First-principles data

ScSbO4 in Cmmm was studied in mBJ, where its computed smallest direct gap equals 3.270 eV.

Within GGA-PBEsol, In3AlP2Sb2 in Pmm2 (remark: doubtful: the gap is so narrow that the bands may be crossed or inverted) is found to have a computed smallest direct gap of 0.084 eV.

Within AM05, Ge4S2SeTe in C2/m (using the Sn4S2SeTe cell parameters) is found to have a computed smallest direct gap of 0.199 eV.

CsKCa2As2 in P4mm (using the CsKCa2P2 cell parameters) was studied in HSE, where its computed smallest direct gap equals 2.322 eV.

AgCd2GaTe4 in Pmn21 was studied in HSE, where its computed smallest direct gap equals 1.422 eV and its hole mass (harmonic mean over directions) equals 0.269 m_e.

In the lab, SrTe (Fm-3m) shows a smallest direct gap of 3.6 eV (optical spectroscopy). Within HSE, SrTe in R3m is found to have a computed smallest direct gap of 3.153 eV.

Sc3Ga2N5 in R-3m was studied in HSE, where its computed smallest direct gap equals 2.790 eV.

Measurements on unstrained Mo0.5W0.5S2 (alloy, P63/mmc) find a smallest direct gap of 1.86 eV (300 K, A exciton transition energy, exciton binding not added). Within LDA, WMoS4 in P-6m2 (uniaxially strained by -1% along [11-20]) is found to have a computed smallest direct gap of 1.532 eV.

Within HSE12s, Ag2HgGeS3Se in Cm is found to have a computed smallest direct gap of 1.204 eV, a shear modulus (Hill average) of 18.14 GPa, a Young's modulus (Hill average) of 49.01 GPa, a Poisson's ratio (Hill average) of 0.350, a longitudinal speed of sound in a polycrystal of 3.715 km/s and a transverse speed of sound in a polycrystal of 1.782 km/s.

Ag2ZnGeTe4 in I-4 was studied in LDA (remark: doubtful: the gap is so narrow that the bands may be crossed or inverted), where its computed smallest direct gap equals 0.019 eV.

MgAl2Se4 in I-42m (ε_biax = +3% in the (001) plane) was studied in TM, where its computed smallest direct gap equals 2.318 eV.

Within HSE, SrSbBiO6 in P312 (uniaxially strained by +3% along [11-20]) is found to have a computed smallest direct gap of 3.280 eV.

LiGaC in F-43m was studied in HSE, where its computed smallest direct gap equals 2.839 eV.

strontium zirconate in Pnma (ε_biax = +1% in the (001) plane) was studied in evGW0@r2SCAN, where its computed smallest direct gap equals 5.641 eV.

Within DD-r2SCANH, CuAl2AsTe2 in I-4m2 is found to have a computed smallest direct gap of 1.858 eV.

Within r2SCANh+SOC, TiGeO4 in I-4m2 (using the TiSnO4 cell parameters) is found to have a computed smallest direct gap of 3.503 eV.

Within HSE, Na2ZnSiS2Se2 in Fmm2 (ε_biax = -1.2% in the (010) plane) is found to have a computed smallest direct gap of 2.564 eV.

When AgAlSe2 (I-42d) is measured, the band gap is 2.7 eV (powder, diffuse reflectance). silver aluminum selenide in R-3m was studied in HSE, where its computed smallest direct gap equals 1.299 eV.

When unstrained ZnS (sphalerite, F-43m) is measured, the band gap is 3.54 eV (298 K). Within HSE, ZnS in P3m1 (+2% biaxial strain in the (11-20) plane, other dimensions held) is found to have a computed smallest direct gap of 3.175 eV.

Within HSE, Cs5CuSb2 in R-3m is found to have a computed smallest direct gap of 1.874 eV.

Within evGW0@PBEsol, GaNbF6 in Fm-3m is found to have a computed smallest direct gap of 8.285 eV.

cubic pyrochlore calcium pyrotantalate was studied in r2SCAN+D3(BJ)-ATM, where its computed smallest direct gap equals 2.791 eV.

TlGaSSe in C2/m was studied in HSE, where its computed smallest direct gap equals 1.471 eV.

CaLaNO in R3m was studied in DD-RSH-CAM, where its computed smallest direct gap equals 3.536 eV.

Within BLYP, KYS2 in R3m is found to have a computed smallest direct gap of 3.154 eV.

Mg2SeTe in I-42d (at 1.5 gigapascals) was studied in GGA-PBEsol, where its computed smallest direct gap equals 2.394 eV.

HfPt3S8 in P-3m1 (ε_biax = -1.5% in the (0001) plane) was studied in HSE06+D3(BJ), where its computed smallest direct gap equals 1.610 eV, its energy relative to the unstrained cell equals 6.235 meV/atom and its mean in-plane stress, positive in tension equals -3.691 GPa.

N2SeS2O2 in C2/c (at 1 gigapascals) was studied in DD-RSH-CAM, where its computed smallest direct gap equals 3.144 eV.

Within r²SCAN, LaScInN3 in Imm2 (using the YScInN3 cell parameters) is found to have a computed smallest direct gap of 1.082 eV.

Within HSE, CsMg4SbBi2 in P4/mmm is found to have a computed smallest direct gap of 1.324 eV.

Rb2SeF6 in Fm-3m was studied in HSEsol, where its computed smallest direct gap equals 5.765 eV.

brownmillerite Sr2In2O5 (+2.4% (100) biaxial strain, out-of-plane dimension fixed) was studied in DD-PBE0, where its computed smallest direct gap equals 2.993 eV.